cadmium cyanamide (CdCN2) in I-42d, #122 / GGA-PBEsol / birefringence Δn (n_e − n_o) 0.414
CuNiTi4 in P4/mmm, #123 / PET-OMat-S (machine-learned potential) / Hill shear modulus 53.09 GPa / Hill Young's modulus E_H 139.8 GPa / c11 199.6 GPa / c12 74.79 GPa / c13 112.3 GPa / c33 150.1 GPa
BeTe2Zn in P3m1, #156, -1.5% biaxial strain in the (0001) plane / GGA-PBEsol / computed bandgap energy 1.50 eV
ordered Ba0.5Ca0.5Te in R-3m, #166 / r2SCAN meta-GGA / c33 57.21 GPa / c44 27.54 GPa / Voigt-Reuss-Hill Poisson ratio ν_VRH 0.251 / longitudinal sound velocity v_l (polycrystalline) 3.647 km s⁻¹ / S-wave velocity of the polycrystalline material 2.103 km s⁻¹ / Debye temperature from elastic constants 206.7 K
CaMg2ZnBi2N6 in P1 / DFT-LDA (remark: doubtful: the gap is so narrow that the bands may be inverted) / electron effective mass m* 0.08 m_0
AsNbZr in I4/mmm, #139, -1.6% biaxial strain in the (001) plane / GGA-PBEsol (remark: doubtful) / strain energy 8.756 meV/atom
Cu2GaO4Sc in P-3m1, #164 / DFT-LDA / computed bandgap energy 1.06 eV
AlBaCuSi2 in I-4m2, #119 / GGA-PBEsol / density of electronic states g(E) within roughly 0.2 eV on either side of the Fermi level 0.230 states/eV per atom
LaIrAs in I41md, -2% biaxial strain in the (100) plane / HSE06 hybrid DFT / computed bandgap energy 0.00 eV [lab value: unstrained LaIrAs (I41md): band gap 0 eV (a metal, no gap)]
ordered Ga0.2Al0.8N in Imm2, #44, -0.5% uniaxial strain along [100] / PET-OMAD-S (machine-learned potential) / strain energy 0.272 meV/atom / σ_uniaxial (tensile > 0) -1.559 GPa
Sr4AsI5 in C2/m / PET-OMat-S (machine-learned potential) / volume 43.6 Å3/atom
F5N2P in P1, #1 / BEEF-vdW (remark: doubtful) / E_form -1.95 eV/atom
Mg6Zn2N in P4/mmm / GGA-PBEsol / volume 17.2 Å3/atom
PtSe6SnTi in P3m1, #156 / HSE06+D3(BJ) / bulk modulus 49 GPa
Al6CuLa2Zn in P4mm, #99 / r2SCAN meta-GGA / phonon-limited basal-plane resistivity at 300 K 14.90 uOhm cm / phonon-limited electrical resistivity ρ_c at 300 K 40.14 uOhm cm / electron-phonon coupling constant λ 0.200 / electronic mean free path ℓ at 300 K 18.62 nm
Cu2FrRbTe2 in C2/m, #12 / r2SCAN+rVV10 / volume 32.0 Å3/atom
Ag2Cu3 in R-3m / optB88-vdW / volume 15.4 Å3/atom
CaTlSCl in R3m / HSE06 hybrid DFT / computed bandgap energy 3.27 eV
Cd2MgTe3 in Cc, #9 / PET-OMat-S (machine-learned potential) (remark: without LO-TO splitting) / highest phonon wavenumber at q = 0 (without LO–TO splitting) 243 cm^-1
Sc2PdAg in P4/mmm / WC / density of electronic states g(E) within roughly 0.2 eV on either side of the Fermi level 0.857 states/eV per atom / mean Fermi velocity ⟨v_F⟩ 4.467 10⁵ m/s
F6PbTi in Fm-3m, #225 / r2SCAN+rVV10+SOC / E_form -3.21 eV/atom
Fe2O7Sb2 in C2/m, #12 / PBEsol+U (remark: not the ground state) / computed bandgap energy 0.00 eV
Cd3S2Se in P31m, #157 / r2SCAN meta-GGA (remark: without LO-TO splitting) / highest phonon wavenumber at q = 0 (without LO–TO splitting) 282 cm^-1
WMoRhRu in Pmmm / GGA-PBEsol / volume 14.4 Å3/atom
Ti6Ga2BC in Fm-3m / r2SCAN meta-GGA / calculated density 5.078 g/cm³ / average nearest-neighbor distance 2.256 Å / lattice parameter a 8.377 Å / mean C–neighbor distance (6 nearest neighbors) 2.074 Å / mean B–neighbor distance (6 nearest neighbors) 2.114 Å
In2Te in P-3m1, #164 / HSEsol+SOC / computed bandgap energy 0.00 eV
ScAgCuIn in F-43m, +1% biaxial strain in the (001) plane / SG4 / volume 17.4 Å3/atom
Pb3Ge5 in Amm2, +0.75% biaxial strain in the (010) plane / HSE06 hybrid DFT / density of electronic states g(E) within roughly 0.2 eV on either side of the Fermi level 0.131 states/eV per atom / strain energy 0.750 meV/atom / average in-plane stress (tensile positive) 0.538 GPa
AgMoTaW in Pmmm, #47 / GGA-PBEsol (remark: without LO-TO splitting) / highest phonon wavenumber at q = 0 (without LO–TO splitting) 244 cm^-1
alpha-titanium in P63/mmc, #194, -1% uniaxial strain along [0001] / MS-PBEl / volume 17.3 Å3/atom [lab value: unstrained Ti (P63/mmc): volume 17.66 Å³/atom (diffraction)]
Al3AuLa3Si2 in P-62m, #189 / GGA-PBEsol (remark: without LO-TO splitting) / highest phonon wavenumber at q = 0 (without LO–TO splitting) 293 cm^-1
HInOS in P21/m, #11 / r2SCAN meta-GGA / highest phonon frequency at q = 0 for the cell used in the calculation 3433 cm^-1